Computed values

Crystal & Symmetry & Case & measured & Method & Remark & Result \\
\hline
demicheleite-(I) (BiSI) & Pnma & - & a = 8.513, b = 4.176, c = 10.262 Å (powder X-ray diffraction, on the paper's own axes) & revTPSS & - & unit cell dimension a 8.553 Å; b lattice parameter 4.166 Å; lattice constant c 10.446 Å \\
pseudobrookite Ti$_2$MgO$_5$ & - & - & formation enthalpy -2509 kJ/mol, or -3.251 eV/atom (298 K, NIST-JANAF thermochemical tables) & LDA & - & ΔH$_f$ -3.34 eV per atom \\
hauerite (MnS$_2$) & - & - & - & LAK & - & single-crystal elastic constant C33 116 GPa; single-crystal elastic constant C44 37.4 GPa; single-crystal elastic constant C66 37.4 GPa \\
Ag$_2$KPS$_4$ & I$\bar{4}$2m & on the r2SCAN structure & - & HISS & - & calculated smallest valence-to-conduction band separation at the same k-point 3.22 eV \\
CrB & Cmcm & - & - & vdW-DF3-opt2 & - & net magnetic moment μ 0.00 μB/atom \\
MgZn2-type Os$_2$Sc & - & - & - & revPBE & - & volume per atom 16.9 Å³ per atom \\
scheelite-type WSrO$_4$ & - & - & a = 5.411, c = 11.924 Å (tetragonal) & PBE+D3 & - & unit cell dimension a 5.441 Å; lattice constant c 11.982 Å \\
KOs2O6 & Fd-3m & - & - & r²SCAN+D4 & - & Os spin moment 0.65 Bohr magnetons \\
HgTlCl$_3$ & Pnma & - & - & r²SCAN & - & E$_{coh}$ 2.25 eV per atom \\
IrAs$_3$ & Im$\bar{3}$ & - & - & HSE06 & - & single-crystal elastic constant C33 298 GPa; single-crystal elastic constant C44 96.6 GPa; single-crystal elastic constant C66 96.6 GPa \\
Ni3V2O8 & Cmce & - & ordered moment 2.28 μB (single crystal, for Ni, 0.1 K, single-crystal neutron diffraction) & PBE+U & - & Ni spin moment 1.71 Bohr magnetons \\
ZnCr2O4 & Fd-3m & - & - & BEEF-vdW & - & single-crystal elastic constant C33 242 GPa; single-crystal elastic constant C44 78.9 GPa; single-crystal elastic constant C66 78.9 GPa \\
CaCuP2O7 & P21/c & - & static permittivity 7.33 (ceramic, at microwave frequency) & PBEsol & - & static dielectric constant 8.9 \\
Mn$_2$BaAs$_2$ & I4/mmm & - & - & BEEF-vdW & in its own antiferromagnetic order & net magnetic moment μ 0.00 μB/atom \\
CrYO$_4$ & I4$_1$/amd & - & - & rVV10 & - & calculated E$_{gap}$ 0.00 eV \\
L12 Fe3Pt & Pm-3m & - & ordered moment 2.7 μB (Cu3Au type, for Fe, 4.2 K, atomically ordered), ordered moment 0.5 μB (ordered fcc, for Pt) & PBE & - & Fe spin moment 2.76 Bohr magnetons; Pt spin moment 0.40 Bohr magnetons \\
Mo$_4$Y$_2$O$_{15}$ & P2$_1$/c & on the r2SCAN structure & band gap 3.5 eV (monoclinic, powder, UV-vis diffuse reflectance) & DD-RSH-CAM with spin-orbit coupling & - & calculated E$_{gap}$ 6.62 eV \\
ScSmO$_3$ & Pnma & - & a = 5.762, b = 7.967, c = 5.534 Å (diffraction, on the paper's own axes) & revPBE+D3 & - & unit cell dimension a 5.774 Å; b lattice parameter 7.966 Å; lattice constant c 5.511 Å \\
hexagonal MnHoO$_3$ & P6$_3$cm & - & - & BLYP & - & shear modulus (isotropic average) 72.7 GPa; Young's modulus of a randomly oriented polycrystal 187 GPa; polycrystalline Poisson's ratio ν 0.289; single-crystal elastic constant C11 209 GPa; single-crystal elastic constant C12 91.7 GPa; single-crystal elastic constant C13 115 GPa \\
MoF$_5$ & C2/m & - & - & PBE+D3 & D3 may have made this false & calculated E$_{gap}$ 0.33 eV \\
witherite (BaCO3) & Pnma & - & - & revPBE+D3 & - & calculated smallest valence-to-conduction band separation at the same k-point 4.60 eV \\
InTi$_2$C MAX phase & - & - & - & BEEF-vdW & - & shear modulus (isotropic average) 97.2 GPa; Young's modulus of a randomly oriented polycrystal 232 GPa; polycrystalline Poisson's ratio ν 0.192; single-crystal elastic constant C11 279 GPa; single-crystal elastic constant C12 63.7 GPa; single-crystal elastic constant C13 51.7 GPa \\
NaBrO3 & P2_13, no. 198 & - & longitudinal speed of sound 3.945 km/s (cubic, single crystal, 300 K, Hill average of single-crystal constants, adiabatic, ultrasonic pulse), transverse speed of sound 2.235 km/s (cubic, single crystal, 298 K, Hill average of single-crystal constants, adiabatic, ultrasonic pulse), Debye temperature 247 K & vdW-DF3-opt2 & - & longitudinal sound velocity 4.17 km s⁻¹; transverse sound velocity 2.40 km s⁻¹; Debye temperature T$_D$ 323 K \\
double perovskite AgTlCs$_2$Br$_6$ & - & - & a = 11.08 Å & PBE0 & - & unit cell dimension a 11.218 Å \\
K4Nb2S11 & Pca21 & - & volume 25.87 Å³/atom (293 K, diffraction) & optB88-vdW & - & volume per atom 25.8 Å³ per atom \\
Ni$_2$SiO$_4$ spinel & - & - & Ni2SiO4 (Pnma): ordered moment 2.03 μB (for Ni, 2 K, neutron powder diffraction) & r²SCAN+U & - & Ni spin moment 1.70 Bohr magnetons \\
Fe2(SeO3)3 & P63/m & - & - & PBE+U & - & Fe spin moment 3.85 Bohr magnetons \\
ceria (CeO$_2$) & Fm$\bar{3}$m & - & bulk modulus 230 GPa (fluorite) & B3LYP & - & bulk modulus B$_0$ 191 GPa \\
stannite SnCdCu$_2$Se$_4$ & I$\bar{4}$2m & - & volume 24.26 Å³/atom (diffraction) & PBEsol & - & volume per atom 24.0 Å³ per atom \\
Fe$_2$SiO$_4$ & Pnma & - & - & r²SCAN+rVV10 & - & single-crystal elastic constant C33 272 GPa; single-crystal elastic constant C44 44.1 GPa; single-crystal elastic constant C66 32.9 GPa \\
NaCl-type CaSe & - & on the r2SCAN+rVV10 structure & smallest direct gap 4.9 eV (NaCl type, single crystal, 2 K, direct gap at X point) & LC-ωPBE & - & calculated smallest valence-to-conduction band separation at the same k-point 8.94 eV \\
W & - & - & Debye temperature 310 K (bcc, 298 K) & r²SCAN0 & - & Debye temperature T$_D$ 419 K \\